DFT results

At the PBE+D3 level, a sheet of BiTeCl (+0.8% uniaxial strain along a shortest lattice vector) (remark: without LO-TO splitting) shows a highest zone-center phonon frequency of 188 cm⁻¹.
According to PET-OMat-S (machine-learned potential), Pb4SnS3Se2 (space group I4mm) (remark: without LO-TO splitting) has a highest zone-center phonon frequency of 200 cm⁻¹.
At the MACE-MPA-0+D3(BJ) (machine-learned potential) level, ordered In0.5Ga0.5AlO3 (space group R3) (remark: without LO-TO splitting) shows a highest zone-center phonon frequency of 686 cm⁻¹.
According to DFT-PBEsol, Ga5AlAs5P (space group P3m1) (remark: without LO-TO splitting) has a highest zone-center phonon frequency of 374 cm⁻¹.
According to PET-OMat-S (machine-learned potential), ordered HgS0.5Te0.5 (space group P3m1) (-1% [0001] uniaxial strain) (remark: without LO-TO splitting) has a highest zone-center phonon frequency of 223 cm⁻¹.
According to DFT (LDA), wurtzite mercury telluride (space group P63mc) (ε_biax = +1.5% in the (11-20) plane, all other strains zero) (remark: without LO-TO splitting) has a highest zone-center phonon frequency of 134 cm⁻¹. In experiments on HgTe (zinc blende, F-43m), the highest zone-centre phonon is 116 cm⁻¹ (film, 1.5 K, resonant Raman scattering).
According to DFT-PBEsol, Al4GaP7N12 (space group P3m1) (remark: without LO-TO splitting) has a highest zone-center phonon frequency of 1021 cm⁻¹.
At the DFT-PBEsol level, ScLuO3 (space group P3m1) (remark: without LO-TO splitting) shows a highest zone-center phonon frequency of 550 cm⁻¹.
According to Tersoff (force field), ordered Ge0.25Si0.75 (space group P-4m2) ((100) plane strained biaxially by -1%) (remark: without LO-TO splitting) has a highest zone-center phonon frequency of 532 cm⁻¹. In experiments on Ge0.25Si0.75 (diamond-type random alloy, Fd-3m), the highest zone-centre phonon is 502 cm⁻¹ (film, 300 K, Raman scattering).
According to DFT-r2SCAN, B2 MnPd (space group Pm-3m) (remark: not the ground state; without LO-TO splitting) has a highest zone-center phonon frequency of 205 cm⁻¹.
According to MACE-MPA-0 (machine-learned potential), Li2ScYS4 (space group C2/m) (remark: without LO-TO splitting) has a highest zone-center phonon frequency of 319 cm⁻¹.
According to PET-MAD-S 1.6 (machine-learned potential), Mg10Al3Sn (space group Cm) (remark: without LO-TO splitting) has a highest zone-center phonon frequency of 317 cm⁻¹.
According to DFT-PBEsol, thallium bismuth selenide (TlBiSe2) (space group R-3m) ((0001) plane strained biaxially by +2%) (remark: without LO-TO splitting) has a highest zone-center phonon frequency of 140 cm⁻¹.
According to DFT-PBEsol, w-boron nitride (space group P63mc) ((10-10) plane strained biaxially by +1%) (remark: without LO-TO splitting) has a highest zone-center phonon frequency of 1104 cm⁻¹. When unstrained BN (hexagonal, AA' stacking, P63/mmc) is measured, the highest zone-centre phonon is 1367 cm⁻¹ (infrared spectroscopy).
At the DFT-PBE level, an isolated sheet of ordered Hf0.4Zr0.6S2 (remark: without LO-TO splitting) shows a highest zone-center phonon frequency of 328 cm⁻¹.
According to PET-MAD-S 1.6 (machine-learned potential), RuCuAl2 (space group Cmmm) (remark: without LO-TO splitting) has a highest zone-center phonon frequency of 437 cm⁻¹.
At the SevenNet-0 (machine-learned potential) level, m-zirconia (remark: without LO-TO splitting) shows a highest zone-center phonon frequency of 689 cm⁻¹. Measurements on it find a highest zone-centre phonon of 753 cm⁻¹ (monoclinic, powder, Raman spectroscopy).
According to DFT-PBE, MgCuNF (space group P3m1) (remark: without LO-TO splitting) has a highest zone-center phonon frequency of 658 cm⁻¹.
At the DFT-r2SCAN level, MoRuSi (space group F-43m) (lattice fixed to that of MoCoSi) (remark: without LO-TO splitting) shows a highest zone-center phonon frequency of 398 cm⁻¹.
According to MACE-MPA-0 (machine-learned potential), CsCl-type HfOs ((111) plane strained biaxially by +1%) (remark: without LO-TO splitting) has a highest zone-center phonon frequency of 139 cm⁻¹.
At the DFT-PBE level, Co2NI (space group P-4m2) (remark: without LO-TO splitting) shows a highest zone-center phonon frequency of 561 cm⁻¹.
At the DFT-PBE level, gallium arsenide (GaAs) ((001) plane strained biaxially by -1%) (remark: without LO-TO splitting) shows a highest zone-center phonon frequency of 261 cm⁻¹. As measured, unstrained GaAs (F-43m) has a highest zone-centre phonon of 269 cm⁻¹ (far-infrared ellipsometry).
According to MACE-MPA-0 (machine-learned potential), Ag4OS (space group P-43m) (remark: without LO-TO splitting) has a highest zone-center phonon frequency of 466 cm⁻¹.
According to PET-OMat-S (machine-learned potential), MoNbN (space group P3m1) (remark: without LO-TO splitting) has a highest zone-center phonon frequency of 487 cm⁻¹.